First-principles data

[rVV10] V5CuFe4 (P4/mmm): volume = 12.2 Å³ per atom
[r²SCAN] Pt4Cu3 (R3), -1.5% uniaxial strain along [1-100]: volume = 13.8 Å³ per atom
[r²SCAN] Ba5Hf4O13 (I4/mmm), +1% uniaxial strain along [001]: volume = 15.2 Å³ per atom
[PBEsol] Y3NiZn2Al3 (P-62m), +2% [0001] uniaxial strain: volume = 19.0 Å³ per atom
[PBEsol] Mn3PbGe2 (P6/mmm): volume = 15.8 Å³ per atom
[PBEsol] Al2Sn2O7 (C2/c): volume = 13.0 Å³ per atom
[r²SCAN] Hf2FeN (P63/mmc): volume = 14.5 Å³ per atom
[SCAN+rVV10] AgCu (R-3m), +1.5% [0001] uniaxial strain: volume = 14.4 Å³ per atom
[LDA] W3Co2Al3 (P-62m), +2.4% biaxial strain in the (11-20) plane: volume = 14.1 Å³ per atom
[PBEsol] chromium mononitride (I4/mmm), (110) in-plane biaxial strain of -2%: volume = 8.2 Å³ per atom; vs experimental value: unstrained CrN (Fm-3m): volume 8.92 Å³/atom (diffraction)
[r²SCAN] 9R perovskite barium metasilicate: volume = 11.8 Å³ per atom
[r²SCAN] Pt2ZnPb2 (P-3m1): volume = 22.1 Å³ per atom
[SevenNet-l3i5 (machine-learned potential)] PdSn3P4 (Amm2): volume = 24.6 Å³ per atom
[PBEsol] SC16 gallium(III) arsenide (Pa-3), -1.5% [111] uniaxial strain: volume = 20.6 Å³ per atom; vs experimental value: unstrained GaAs (F-43m): volume 22.59 Å³/atom (diffraction)
[PET-OMat-S (machine-learned potential)] ordered Cd0.25Hg0.25Zn0.5Te (Pm), (001) in-plane biaxial strain of -2.4%: volume = 32.1 Å³ per atom
[SOGGA11] ThBi (P63/mmc): volume = 33.8 Å³ per atom
[HSE06] Hf3AlN (Cmcm): volume = 16.7 Å³ per atom
[MACE-MPA-0 (machine-learned potential)] PbO2 (Pnma): volume = 13.9 Å³ per atom; vs experimental value: PbO2 (P42/mnm): volume 13.88 Å³/atom (diffraction)
[HSE06] Zn2SeS (Pmc21): volume = 21.5 Å³ per atom
[r²SCAN] CoCuAl5 (R3m): volume = 14.1 Å³ per atom
[GFN1-xTB (tight binding)] titania-B, -0.5% [100] uniaxial strain: volume = 10.5 Å³ per atom; vs experimental value: unstrained TiO2 (P42/mnm): volume 10.39 Å³/atom (300 K, diffraction)
[HSE06] Ir2Tl5 (C2/c): volume = 23.3 Å³ per atom
[PBEsol] cadmium titanium oxide (Pnma): volume = 10.9 Å³ per atom; vs experimental value: CdTiO3 (Pna21): volume 11.03 Å³/atom (diffraction)
[PBEsol] Y4AuAsSe2 (P2/m): volume = 23.8 Å³ per atom
[rVV10] ordered MoTe1.25S0.75 (Cm): volume = 23.6 Å³ per atom
[PET-MAD-S 1.6 (machine-learned potential)] Ga3Al5N7As (P3m1): volume = 12.3 Å³ per atom
[PBEsol] Hf2Co (I4/mcm): volume = 17.3 Å³ per atom
[EAM (force field)] TiAu4 (I4/m): volume = 17.4 Å³ per atom
[r²SCAN+D3(BJ)] Ga2BPAs2 (Imm2), +1% biaxial strain in the (001) plane: volume = 18.7 Å³ per atom
[PET-OMAD-S (machine-learned potential)] YAu4Mg2 (I4/mmm): volume = 18.8 Å³ per atom
[HSE06] Na2SeCl2Br4 (I4/m): volume = 29.1 Å³ per atom
[EAM (force field)] Ti3Fe2Ag (P4/mmm): volume = 15.4 Å³ per atom